Computed values

Task: estimate the SevenNet-0 (machine-learned potential) result for Au₂PtSn (Fm3̄m, cubic).
Answer: volume 19 Å³ per atom

Q: What does GFN1-xTB (tight binding) give for Mo3WS8 (Pmm2) (remark: doubtful: it relaxed to a cell whose proportions differ from the given one's by over 8%)?
A: The volume is 18 Å³ per atom.

As measured, SiSe2 (Ibam) has a volume of 28.25 Å³/atom (diffraction).
Task: estimate the DFT (LDA) result for SiSe2 (P3221).
Answer: volume 24 Å³ per atom

Q: What does PET-OMAD-S (machine-learned potential) give for ZrMo3C2N2 (P-3m1)?
A: The volume is 11 Å³ per atom.

Task: estimate the HSE06@PBE result for In₂NBr (R3m, rhombohedral) (at 4 GPa).
Answer: calculated smallest direct gap 1.692 eV

Q: What does PET-MAD-S 1.6+D3(BJ) (machine-learned potential) give for ordered CaW₀.₅Mo₀.₅O₄ (C2, monoclinic) (-3.6% uniaxial strain along [010])?
A: The volume is 13 Å³ per atom.

Q: What does SevenNet-l3i5 (machine-learned potential) give for CoCu (Cmmm, orthorhombic)?
A: The volume is 11 Å³ per atom.

Task: estimate the PBE+D3 result for ordered In₀.₇₅Al₀.₂₅N (P3m1, trigonal).
Answer: calculated band gap 0.2 eV

Q: What does DFT (r2SCAN) give for bcc Ru?
A: The density of states within about 0.2 eV of the Fermi level is 1.806 states/eV per atom and the mean Fermi velocity is 3.931 10⁵ m/s.

Task: estimate the PET-OMat-S+D3(BJ) (machine-learned potential) result for ordered W₀.₅Mo₀.₅VO₅ (P4̄, tetragonal).
Answer: bulk modulus 22 GPa

Q: What does DFT-PBEsol give for ordered MgGe₀.₅Si₀.₅O₃ (R3, rhombohedral) (+1% biaxial strain in the (0001) plane, other dimensions held)?
A: The mean distance to the nearest neighbour is 1.871 Å, the shortest distance from Si to its first shell of neighbours is 1.795 Å and the longest distance from Si to its first shell of neighbours is 1.859 Å.

Task: estimate the DFT-PBE result for Sn2GeSeTe2 (P-3m1).
Answer: lattice constant a 4.347 Å, lattice constant c 10.65 Å, density 6.139 g/cm³, mean distance to the nearest neighbour 3.027 Å, shortest distance from Sn to its first shell of neighbours 3.034 Å and longest distance from Sn to its first shell of neighbours 3.172 Å